Compound & Symmetry & System & Theory & Remark & Volume [Å³/atom] & lab value \\
\hline
Zr₂RhZn & Fm-3m & - & PET-OMAD-S (machine-learned potential) & - & 17.6 & - \\
KAuH₂ & R-3m & - & PET-MAD-S 1.6 (machine-learned potential) & doubtful: it relaxed to a cell whose proportions differ from the given one's by over 8% & 21.1 & - \\
Ca₃BiBrCl₂ & P4/mmm & - & GAM & - & 33.5 & - \\
CuSn4 & Ccce & +1% uniaxial strain along [010] & HISS & - & 23.9 & - \\
Al₄Pb & I4/m & - & optB88-vdW & - & 21.4 & - \\
HfFeGa5 & P4/mmm & -1.2% uniaxial strain along [100] & PET-OMAD-S (machine-learned potential) & - & 15.5 & - \\
In₃AlSb₂As₂ & C2 & at 2 GPa & SevenNet-l3i5 (machine-learned potential) & - & 30.0 & - \\
IrPt₂Zn & P4/mmm & - & SCAN & - & 14.0 & - \\
La₂NiSn & R3m & - & DFT (LDA) & - & 23.2 & - \\
aluminum(III) oxide & Pnnm & - & DFT (PBEsol) & - & 13.6 & Al2O3 (R-3c): volume = 8.48 Å³/atom (diffraction) \\
NbPtZn & Cmcm & - & hybrid DFT (HSE06) & doubtful: it relaxed to a cell whose proportions differ from the given one's by over 8% & 16.1 & - \\
MgCd₃STe₃ & P3m1 & - & hybrid DFT (HSE06) & - & 32.1 & - \\
Ga2Al3N5 & Imm2 & - & DFT (PBEsol) & - & 10.8 & - \\
BeInAlTe₃Se & P1 & - & DFT (PBEsol) & - & 28.4 & - \\
HgTe & F-43m & -0.5% uniaxial strain along [110] & MS2 & - & 34.3 & unstrained HgTe (F-43m): volume = 33.70 Å³/atom (diffraction) \\
RbCdClBr₂ & P2₁/m & - & DFT (r2SCAN) & - & 32.6 & - \\
cubic aluminum monophosphide & - & (110) biaxial strain, ε = +1% & OFR2 & - & 20.7 & - \\
Cd₂HgZn₃S₆ & P3m1 & (10-10) biaxial strain, ε = +1% & DFT (r2SCAN) & - & 22.7 & - \\
kesterite CZGeS & I-4 & - & rev-vdW-DF2 & - & 19.1 & - \\
MgTlBi & F-43m & - & DFT (LDA) & - & 28.2 & - \\
VRuBi & F-43m & - & DFT (PBEsol) & - & 18.9 & - \\
Co₄PtAl₅ & P4/mmm & - & DFT (PBEsol) & - & 11.9 & - \\
strontium hafnium oxide & Cmcm & (001) biaxial strain, ε = +3% & DFT (r2SCAN) & - & 14.1 & - \\
HfPd₅Zn & P4/mmm & - & DFT (LDA) & - & 15.3 & - \\
Nb₃SeS₈ & C2/m & - & r2SCAN+D3(BJ) & - & 19.9 & - \\
CsHI₂ & I4/mcm & - & PBEsol+D3(BJ) & - & 37.7 & - \\
Ca₂NiPtGa & Imm2 & at 6 GPa & DFT (r2SCAN) & - & 18.8 & - \\
Mg₃Ru & P6₃/mmc & - & hybrid DFT (HSE06) & - & 17.3 & - \\
VAgGa & P4/nmm & - & hybrid DFT (HSE06) & - & 15.3 & - \\
Sn₃Si₂C₃ & Fmm2 & - & PET-MAD-S 1.6 (machine-learned potential) & - & 17.8 & - \\
Fe₂CoMn₃ & P2/m & - & PET-OMat-S (machine-learned potential) & not the ground state & 10.9 & - \\
CuSn & P2/m & - & DFT (PBEsol) & - & 18.8 & CuSn (P63/mmc): volume = 19.33 Å³/atom (diffraction) \\